DFT results

| crystal | space group | experimental value | method | mean atomic volume [Å³/atom] |
|---|---|---|---|---|
| LaCuOSe | P4/nmm | volume = 18.19 Å³/atom (diffraction) | r²SCAN+rVV10 | 17.8 |
| sulvanite-type copper niobium selenide | - | - | BEEF-vdW | 24.0 |